Calculated properties

sodium cadmium telluride (Na2Cd3Te4) (P-43m), external pressure of 1 GPa by DFT (PBEsol) -> a 6.638 angstrom, density 5.074 g/cm^3, mean nearest-neighbour distance 2.871 angstrom, shortest bond length from Na to its first coordination sphere 2.868 angstrom, longest Na–neighbour distance in the first coordination sphere 2.881 angstrom, relative volume change -3.094 %
Li2CdSiO4 (C2/m), +1.2% biaxial strain in the (001) plane by DFT (PBEsol) -> a 9.789 angstrom, lattice parameter b 2.861 angstrom, unit-cell edge length c 5.646 angstrom, density 4.610 g/cm^3, mean nearest-neighbour distance 1.908 angstrom, shortest bond length from Si to its first coordination sphere 1.760 angstrom
magnesium cobalt oxide (MgCo3O4) (P2/m), -1.2% uniaxial deformation along [010] by DFT (PBEsol) -> a 3.044 angstrom, lattice parameter b 2.828 angstrom, unit-cell edge length c 8.299 angstrom, density 6.187 g/cm^3, mean nearest-neighbour distance 2.054 angstrom, shortest bond length from Mg to its first coordination sphere 2.078 angstrom
lithium silver cobalt fluoride (LiAgCoF4) (P2) by PBE+U -> a 6.434 angstrom, lattice parameter b 6.434 angstrom, unit-cell edge length c 9.138 angstrom, conventional unit cell angle β 90.10 deg
B1 NaCl by DFT (PBE) -> a 5.710 angstrom, density 2.085 g/cm^3, mean nearest-neighbour distance 2.855 angstrom [lab value: a = 5.63 Å (X-ray diffraction), density = 2.2 g/cm³ (rock salt, 290 K)]
calcium lead titanium oxide (CaPbTi2O6) (P4mm), external pressure of 7.5 GPa by DFT (PBE) -> a 3.859 angstrom, unit-cell edge length c 7.905 angstrom, density 6.193 g/cm^3, mean nearest-neighbour distance 2.015 angstrom, shortest bond length from Ca to its first coordination sphere 2.474 angstrom, longest Ca–neighbour distance in the first coordination sphere 2.474 angstrom
AuAg2Sn3 intermetallic (Fmm2), -2% uniaxial deformation along [100] by DFT (PBEsol) -> a 5.434 angstrom, lattice parameter b 9.667 angstrom, unit-cell edge length c 9.617 angstrom, density 10.11 g/cm^3, mean nearest-neighbour distance 2.824 angstrom, shortest bond length from Au to its first coordination sphere 2.860 angstrom
zinc-blende InAs (F-43m), (111) in-plane biaxial strain of -1.2% by DFT (PBEsol) -> a 6.059 angstrom, density 5.668 g/cm^3, mean nearest-neighbour distance 2.620 angstrom, shortest bond length from In to its first coordination sphere 2.620 angstrom, longest In–neighbour distance in the first coordination sphere 2.634 angstrom, out-of-plane strain ε⊥ for the (111) orientation 0.780 % [lab value: unstrained InAs (cubic, F-43m): a = 6.058 Å; unstrained InAs (zincblende, F-43m): density = 5.67 g/cm³ (300 K)]
AuCu3Sn4 (P2/m), +1.5% uniaxial strain along [100] by DFT (PBEsol) -> a 5.213 angstrom, lattice parameter b 4.191 angstrom, unit-cell edge length c 7.149 angstrom, density 9.170 g/cm^3, mean nearest-neighbour distance 2.635 angstrom, shortest bond length from Au to its first coordination sphere 2.606 angstrom
rubidium lithium cobalt oxide (Rb2Li3CoO4) (Ibam) by PBE+U -> a 4.982 angstrom, lattice parameter b 9.919 angstrom, unit-cell edge length c 11.39 angstrom
In2AlNP2 (P3m1) by DFT (PBEsol) -> a 3.841 angstrom, unit-cell edge length c 9.516 angstrom, density 4.543 g/cm^3, mean nearest-neighbour distance 2.278 angstrom
ordered Ge0.25Si0.75C (Pmm2), (001) in-plane biaxial strain of -3% by r2SCAN+rVV10 -> a 2.524 angstrom, lattice parameter b 2.767 angstrom, unit-cell edge length c 12.25 angstrom, density 3.978 g/cm^3, mean nearest-neighbour distance 1.845 angstrom, shortest bond length from C to its first coordination sphere 1.522 angstrom
tantalum tungsten sulfide (TaWS4) (P-6m2), (0001) in-plane biaxial strain of -1% by PBE+D3(BJ) -> a 3.195 angstrom, unit-cell edge length c 12.06 angstrom, density 7.678 g/cm^3, mean nearest-neighbour distance 2.429 angstrom, shortest bond length from W to its first coordination sphere 2.415 angstrom, longest W–neighbour distance in the first coordination sphere 2.415 angstrom
Pd2Na intermetallic (P63/mmc) by DFT (PBE) -> a 5.375 angstrom, unit-cell edge length c 17.57 angstrom, density 7.127 g/cm^3, mean nearest-neighbour distance 2.827 angstrom, shortest bond length from Pd to its first coordination sphere 2.661 angstrom, longest Pd–neighbour distance in the first coordination sphere 2.714 angstrom
Mn2CoNi intermetallic (P2/m) by DFT (PBEsol) -> a 4.185 angstrom, lattice parameter b 2.423 angstrom, unit-cell edge length c 4.249 angstrom, density 9.286 g/cm^3, mean nearest-neighbour distance 2.418 angstrom, conventional unit cell angle β 109.2 deg
trigonal Se (P3221), -1% uniaxial deformation along [0001] by PBE+D3(BJ) -> a 4.065 angstrom, unit-cell edge length c 5.082 angstrom, density 5.409 g/cm^3, mean nearest-neighbour distance 2.440 angstrom, shortest bond length from Se to its first coordination sphere 2.440 angstrom, longest Se–neighbour distance in the first coordination sphere 2.440 angstrom [lab value: unstrained Se (grey, P3121): density = 4810 kg/m³; unstrained Se (γ, A8, P3121): a = 4.366, c = 4.954 Å (298 K)]
beryllium zinc oxide (BeZn3O4) (I-42m) by DFT (PBEsol) -> a 4.378 angstrom, unit-cell edge length c 8.636 angstrom, density 5.399 g/cm^3, mean nearest-neighbour distance 1.780 angstrom
titanium oxide (Ti3O) (P312), (0001) in-plane biaxial strain of +2% by DFT (PBEsol) -> a 5.199 angstrom, unit-cell edge length c 13.94 angstrom, density 4.873 g/cm^3, mean nearest-neighbour distance 2.099 angstrom, shortest bond length from Ti to its first coordination sphere 2.097 angstrom, longest Ti–neighbour distance in the first coordination sphere 2.105 angstrom [lab value: unstrained Ti3O (P312): a = 5.142, c = 14.308 Å (cell quoted from ICSD entry 36055)]
Ge2Sc2Te5 (P-3m1), (0001) in-plane biaxial strain of -1.2% by rVV10 -> a 4.184 angstrom, unit-cell edge length c 17.40 angstrom, density 5.497 g/cm^3, mean nearest-neighbour distance 2.945 angstrom, shortest bond length from Ge to its first coordination sphere 3.002 angstrom, longest Ge–neighbour distance in the first coordination sphere 3.029 angstrom
tungsten titanium oxide (WTi3O8) (C2/m), (010) in-plane biaxial strain of +1.5% by DFT (PBE) -> a 9.582 angstrom, lattice parameter b 5.863 angstrom, unit-cell edge length c 4.778 angstrom, density 5.635 g/cm^3, mean nearest-neighbour distance 1.978 angstrom, shortest bond length from Ti to its first coordination sphere 1.965 angstrom
LuScSi2O7 (C2) by DFT (PBEsol) -> a 6.595 angstrom, lattice parameter b 8.617 angstrom, unit-cell edge length c 4.702 angstrom, density 4.933 g/cm^3, mean nearest-neighbour distance 1.726 angstrom, conventional unit cell angle β 102.1 deg
In2S2Te (I4/mmm) by DFT (PBE) -> a 4.904 angstrom, unit-cell edge length c 10.13 angstrom, density 5.744 g/cm^3, mean nearest-neighbour distance 2.855 angstrom
Hf3Nb3C2N4 (C2/m) by r2SCAN meta-GGA -> a 16.51 angstrom, lattice parameter b 3.176 angstrom, unit-cell edge length c 5.510 angstrom, density 10.90 g/cm^3, mean nearest-neighbour distance 2.221 angstrom, conventional unit cell angle β 109.5 deg
C15 LuFe2 (Fd-3m), no spin by DFT (PBE) -> a 7.035 angstrom, density 10.94 g/cm^3, mean nearest-neighbour distance 2.630 angstrom [lab value: LuFe2 (MgCu2 type, Fd-3m): a = 7.217 Å]